With r2SCAN+rVV10, we obtain for SnTiS2Se2 (P3m1) (pressure: 2 GPa) a calculated minimum vertical band gap of 0.320 eV.
With r2SCAN meta-GGA, we obtain for BaPdSiGe2 (I4mm) a ρλ product along [001] of 19.80 10⁻¹⁶ Ω m².
With GFN1-xTB (tight binding), we obtain for PbSi7 (P3m1) a density of states N(E) averaged over approximately EF ± 0.2 eV of 0.290 states/eV per atom.
With r2SCAN meta-GGA, we obtain for Mg2BeCd3Te6 (P3m1) a volume of 32.7 A^3/atom.
With HSE06 hybrid DFT, we obtain for K2HfF4Br2 (C2/m) (remark: doubtful: it includes the strain energy of another functional's geometry) an enthalpy of formation of -2.99 eV/atom.
Experimentally, Nb3Au2 (I4/mmm) has a volume of 17.34 Å³/atom (diffraction). With r2SCAN+SOC, we obtain for Nb3Au2 (I4/mmm) a volume of 17.6 A^3/atom.
In experiments on Ti3Al (P63/mmc), the volume is 16.72 Å³/atom (300 K, diffraction). Calculations on Ti3Al (trititanium aluminide) (Pmmn) with PET-OMAD-S (machine-learned potential) yield a volume of 16.2 A^3/atom.
Calculations on Ba2CuSi (R3m) with DFT (PBEsol) (remark: without LO-TO splitting) yield an ω_max(Γ) of 237 cm-1.
With HSE06 hybrid DFT, we obtain for Lu4P3Sb (Cmmm) a calculated band gap Eg of 0.00 eV.
With MN12-SX, we obtain for palmierite-type Ba3P2O8 a calculated band gap Eg of 7.08 eV.
With r2SCAN meta-GGA, we obtain for VTa2Mo (P4/mmm) a basal-plane ρe-ph at room temperature of 15.36 μΩ-cm, a c-axis resistivity due to electron-phonon scattering at room temperature of 15.68 μΩ-cm, an electron-phonon mass enhancement parameter λ of 0.824 and an electron mean free path at room temperature of 3.937 nm.
With r2SCAN meta-GGA, we obtain for BaSrAsI (R3m) a lowest q = 0 optical phonon frequency ν_opt (minus sign if imaginary) of 55.49 cm-1.
With DFT (PBEsol), we obtain for WTaC2 (P-3m1) a volume of 10.6 A^3/atom.
Measurements on Fe2B (I4/mcm) at ambient pressure find a volume of 9.24 Å³/atom (diffraction). Calculations on CuAl2-type diiron boride (pressure: 16 GPa) with DFT (PBEsol) yield a volume of 8.1 A^3/atom.
With r2SCAN+SOC, we obtain for YTi2N3 (I4/mmm) an enthalpy of formation of -1.74 eV/atom.
With r2SCAN meta-GGA, we obtain for CsLuS2 (P63/mmc) a calculated band gap Eg of 2.51 eV.
With DFT (PBEsol), we obtain for Ca2MgNSb (P4/mmm) (remark: without LO-TO splitting) an ω_max(Γ) of 448 cm-1.
Calculations on CaInVF6 (P312) (under uniaxial strain of -1.5% in the [0001] direction) with r2SCAN meta-GGA (remark: without LO-TO splitting) yield an ω_max(Γ) of 501 cm-1.
Calculations on MgHgBe2Te4 (P3m1) with r2SCAN meta-GGA yield a lowest q = 0 optical phonon frequency ν_opt (minus sign if imaginary) of 20.70 cm-1.
With r2SCAN meta-GGA, we obtain for Zn5Ag3Al4 (Cm) a B0 of 88 GPa.
With PET-OMat-S (machine-learned potential), we obtain for NbWSnP (Imm2) (remark: without LO-TO splitting) an ω_max(Γ) of 363 cm-1.
With HSE06+D3(BJ), we obtain for Y3ScS6 (Cm) a calculated band gap Eg of 2.48 eV.
With r2SCAN meta-GGA, we obtain for LuTiSbO6 (P312) (on the lattice of LuHfSbO6) a mean nearest-neighbour (NN) spacing of 2.038 angstrom and an average nearest-neighbor distance at the 6-coordinate Ti site of 2.002 angstrom.
Calculations on CsZnGaF6 (P312) (on the lattice of CsZnAlF6) with HSE06 hybrid DFT yield a calculated minimum vertical band gap of 7.540 eV.